compound; symmetry; case; functional; theoretical band gap [eV]; experiment
orthorhombic BN; No. 42; -; DD-PBE0; 5.50; BN (phase not stated): band gap = 6.4 eV (300 K, indirect)
GaSBr; C2/m; on the lattice of AlSBr; HSE06+D3; 3.56; -
cubic Ti₄N; No. 221; -; TM; 0.00; -
monoclinic AlGaSb₂O₈; No. 3; (001) in-plane biaxial strain of -1%; AM05; 2.02; -
tetragonal BaAgGa; No. 129; -; HSEsol; 0.00; -
InGa2Al2Sb5; Cm; -; DFT-PBEsol; 0.37; -
tetragonal TiPd₇; No. 139; (100) plane strained biaxially by +2.4%, remaining dimensions unchanged; DFT-HSE06; 0.00; -
MnCo2Sn; Fm-3m; +1.12% shear strain between [110] and [001]; DFT (LDA); 0.00; -
orthorhombic Cs₃KI₄; No. 65; -; DFT-r2SCAN; 4.42; -
SrRhAs; P63/mmc; -; HSE12s; 0.00; -
tetragonal BaSr₃Ti₄O₁₂; No. 123; -; DFT-HSE06; 3.23; Ba0.25Sr0.75TiO3 (alloy, Pm-3m): band gap = 3.4 eV (film, UV-vis spectrophotometry)
triclinic MgCdSn₂P₂As₂; No. 1; +3% [100] uniaxial strain, lateral dimensions fixed; DFT-HSE06; 1.02; -
rhombohedral BaSrBiBr; No. 166; -; DFT-HSE06; 2.24; -
rhombohedral InGa₅ScN₇; No. 160; -; DFT-HSE06; 2.20; -
orthorhombic InGaAl₂P₄; No. 38; (001) plane strained biaxially by +1%, remaining dimensions unchanged; DFT-HSE06; 2.17; -
tetragonal Hf₃NbCN₂; No. 107; -; WC; 0.00; -